Compound & Space group & Method & Remark & Result & experiment \\
\hline
cubic ZnSe (110)/tetragonal Zn3P2 (100) heterojunction, fit 2 & - & r²SCAN+rVV10 with HSE06 band edges & - & valence offset (film less substrate) -0.925 eV; conduction offset (film less substrate) 0.245 eV & - \\
La2ZrO5 & Pnma, #62 & r²SCAN & - & volume 16 Å³/atom & - \\
cubic LiCl (100) covered by cubic ScSe (100) & - & r²SCAN+rVV10 & this method failed a lab check: work of separation & work of separation 0.247 J/m² & - \\
Mg6CdZnO8 & P4/mmm, #123 & r²SCAN & - & bulk modulus 165 GPa & - \\
rhombohedral RbNdS2 (0001) covered by rock-salt KF (100), fit 2 & - & r²SCAN+rVV10 & - & work of separation 0.196 J/m²; shortest distance across 2.74 Å; interface dipole 0.551 eV & - \\
interface between Au (111) and corundum-structured In2O3 (01−12) & - & r²SCAN+rVV10 & - & spacing 2.27 Å & - \\
P-AuBr (001) covered by tetragonal GeO2 (110), fit 2 & - & r²SCAN+rVV10 & - & work of separation 0.242 J/m²; shortest distance across 3.22 Å; interface dipole 0.229 eV & - \\
P21/m ZrS3(001) on Ia-3 Lu2O3(110) & - & r²SCAN+rVV10 & - & work of separation 0.549 J/m²; shortest distance across 2.90 Å; interface dipole 0.0223 eV & - \\
P63/mmc Ti3Al(10-10) on P-3m1 MgI2(0001) & - & r²SCAN+rVV10 & this method failed a lab check: work of separation & work of separation 0.479 J/m² & - \\
Fm-3m KBr(100) on R-3m KNdTe2(10-14) & - & r²SCAN+rVV10 & - & work of separation 0.490 J/m²; shortest distance across 3.19 Å; interface dipole -1.21 eV & - \\
cubic ZnS (110) covered by cubic CoAl (110) & - & r²SCAN+rVV10 & - & shortest distance across 2.29 Å; interface dipole 1.16 eV & - \\
cubic CdSe (110)/rhombohedral RbTmS2 (10-14) heterojunction & - & r²SCAN+rVV10 with HSE06 band edges & 4f levels left out & valence offset (film less substrate) 0.0520 eV; conduction offset (film less substrate) -1.74 eV & - \\
WC-type NbN & P-6m2 & r²SCAN & - & volume 11 Å³/atom & volume = 10.44 Å³/atom (diffraction) \\
β-Al0.25In0.5Ga1.25O3/β-Al0.5In0.5GaO3 on β-Ga2O3(010) & - & a dielectric-dependent hybrid with spin–orbit coupling & this method failed a lab check: barrier for holes & hole barrier from the first layer into the second -0.0626 eV & - \\
chalcopyrite CuAlTe2 (110) covered by orthorhombic LaYO3 (100) & - & r²SCAN+rVV10 & - & work of separation 1.45 J/m²; shortest distance across 1.73 Å; interface dipole -1.46 eV & - \\
hexagonal WSe2 (0001) covered by hexagonal BN (0001) & - & r²SCAN+rVV10 & - & work of separation 0.354 J/m²; shortest distance across 3.47 Å; interface dipole -0.211 eV & - \\
WSSe on WSeS & - & r²SCAN+rVV10 & - & binding energy 17.8 meV/Å²; spacing 3.51 Å; interface dipole -0.0506 eV & - \\
Cd3Te2Se & Cc, #9 & HSE06 & - & complexity factor of the holes in HSE06 1.2; hole mass in HSE06, in the lightest direction 0.42 mₑ; hole mass in HSE06, in the heaviest direction 0.68 mₑ; least vertical distance from the holes' band to the next, near its edge, in HSE06 0.04 eV; assured complexity factor of the holes in HSE06 1.2; assured density-of-states mass of the holes in HSE06 0.63 mₑ & - \\
rhombohedral GaF3 (0001) covered by orthorhombic Ru5Si3 (100) & - & r²SCAN+rVV10 & this method failed a lab check: work of separation & work of separation 1.62 J/m² & - \\
Zn2SiO5 & Imm2, #44 & r²SCAN & - & bulk modulus 102 GPa & - \\
Fm-3m CaF2(111) on Fm-3m AgCl(111) & - & r²SCAN+rVV10 & - & work of separation 0.447 J/m²; shortest distance across 2.41 Å; interface dipole -0.233 eV & - \\
bcc V (100) covered by cubic CoSi (100) & - & r²SCAN+rVV10 & - & work of separation 4.89 J/m²; shortest distance across 2.34 Å; contact potential 0.806 eV & - \\
cubic Rb2Te (110) covered by monoclinic Ta2Se3 (10-1) & - & r²SCAN+rVV10 & - & shortest distance across 3.25 Å; interface dipole 1.36 eV & - \\
fergusonite NdNbO4 (010)/monoclinic YNbO4 (010) heterojunction & - & r²SCAN+rVV10 with HSE06 band edges & 4f levels left out & valence offset (film less substrate) 0.156 eV; conduction offset (film less substrate) 0.157 eV & - \\